Computed values

We ran r2SCAN on potassium tin hydride (KSnH) [Ama2, #40] and found that its volume is 27.8 Å³ per atom.
When TiBaAs₂O₈ [P3̄m1, #164] is calculated with PBEsol, the elastic constant C13 is 25.02 GPa, the elastic constant C33 is 79.75 GPa, the elastic constant C44 is 39.75 GPa, the Poisson's ratio (Hill average) is 0.264, the longitudinal speed of sound in a polycrystal is 5.303 km/s and the transverse speed of sound in a polycrystal is 3.001 km/s.
We ran r2SCAN on intermetallic Ni₅Cu [P4/mmm, #123] and found that its lattice constant a is 2.471 Å, its lattice constant c is 10.48 Å, its density is 9.263 g/cm³ and its mean distance to the nearest neighbour is 2.449 Å.
We ran HSE06 on zircon-type HfSiO₄ (biaxially strained by -3% in the (001) plane) and found that its computed band gap is 7.33 eV. In the lab, unstrained HfSiO4 (amorphous) shows a band gap of 6.0 eV.
When CaBiAsO6 [P312] is calculated with MACE-MPA-0 (machine-learned potential), the formation energy is -1.71 eV per atom.
We ran SevenNet-l3i5 (machine-learned potential) on tetrataenite (FeNi) (biaxially strained by +1.5% in the (110) plane) and found that its lowest optical phonon at the zone centre (negative if imaginary) is 165.0 cm⁻¹.
When ZrSiO4 [I41/amd] is calculated with PET-OMat-S+D3(BJ) (machine-learned potential), the volume is 11.0 Å³ per atom. When ZrSiO4 (I41/amd) is measured, the volume is 10.88 Å³/atom (diffraction).
When LaCr2Si2C [P4/mmm] is calculated with r2SCAN, the density of states within about 0.2 eV of the Fermi level is 0.564 states/eV per atom.
When Cu10InSn [C2/m] (-2.4% biaxial strain in the (010) plane, other dimensions held) is calculated with PET-MAD-S 1.6 (machine-learned potential), the lowest optical phonon at the zone centre (negative if imaginary) is 57.48 cm⁻¹.
We ran PBEsol on intermetallic ZrAgZnIn [P4mm, #99] and found that its elastic Debye temperature is 278.1 K.
We ran r2SCANh on mercury zinc selenide (Hg₅Zn₂Se₇) [I4̄m2, #119] and found that its computed band gap is 0.32 eV.
When intermetallic Ba₂Au₂In [Immm, #71] is calculated with HSE06, the computed band gap is 0.00 eV.
When intermetallic TaAu [Pm3̄m, #221] (1/1 SL) is calculated with r2SCAN, the density is 17.69 g/cm³, the mean distance to the nearest neighbour is 2.845 Å, the lattice constant a is 3.286 Å, the mean distance from Ta to its 8 nearest neighbours is 2.845 Å and the mean distance from Au to its 8 nearest neighbours is 2.845 Å.
We ran HLE17 on gallium tantalum oxide (GaTaO₄) [I4₁md, #109] and found that its hole mass (harmonic mean over directions) is 2.163 m_e.
We ran r2SCAN on hafnium rhenium silicide (HfReSi) [P6̄2m, #189] and found that its resistivity from phonons at 300 K (in the basal plane) is 81.52 μΩ cm, its resistivity from phonons at 300 K (along c) is 25.51 μΩ cm, its electron-phonon coupling constant λ is 0.224 and its electrons' mean free path at 300 K is 8.162 nm.
When In6GaAlAs8 [R3m] is calculated with r2SCAN, the computed smallest direct gap is 0.192 eV.
When scandium antimonide (ScSb) [P6₃/mmc, #194] is calculated with r2SCAN, the resistivity from phonons at 300 K (in the basal plane) is 19.47 μΩ cm, the resistivity from phonons at 300 K (along c) is 31.27 μΩ cm, the electron-phonon coupling constant λ is 0.084 and the electrons' mean free path at 300 K is 27.23 nm.
We ran MACE-MPA-0 (machine-learned potential) on rhenium nickel boride (ReNiB₂) [Amm2, #38] (remark: doubtful: it relaxed to a cell whose proportions differ from the given one's by over 8%; without LO-TO splitting) and found that its highest zone-center phonon is 502 cm⁻¹.
We ran r2SCAN+D3(BJ)-ATM on barium palladium oxide (BaPdO₃) [C2/m, #12] (remark: doubtful) and found that its electron effective mass is 1.14 electron masses.
We ran r2SCAN on magnesium beryllium zinc selenide (MgBeZn₄Se₆) [P3m1, #156] and found that its computed smallest direct gap is 2.198 eV.
When scandium barium tantalum oxide (ScBa₂TaO₆) [Amm2, #38] is calculated with rev-vdW-DF2 (remark: doubtful: it includes the strain energy of another functional's geometry), the formation energy is -3.41 eV per atom.
We ran HSE06 on BaAg2Ga [R-3m] and found that its lowest optical phonon at the zone centre (negative if imaginary) is 34.61 cm⁻¹.
We ran HSE06 on Sc2SbAsO6 [R3m] (-1.6% biaxial strain in the (10-10) plane) and found that its lattice constant c is 14.93 Å, its density is 4.404 g/cm³, its mean distance to the nearest neighbour is 1.921 Å, its shortest distance from Sb to its first shell of neighbours is 1.987 Å, its longest distance from Sb to its first shell of neighbours is 1.987 Å and its strain normal to the (10-10) plane is 1.324 %.
When lanthanum yttrium chloride (La₂YCl₃) [C2/m, #12] is calculated with HSE06+D3(BJ), the formation energy is -1.68 eV per atom.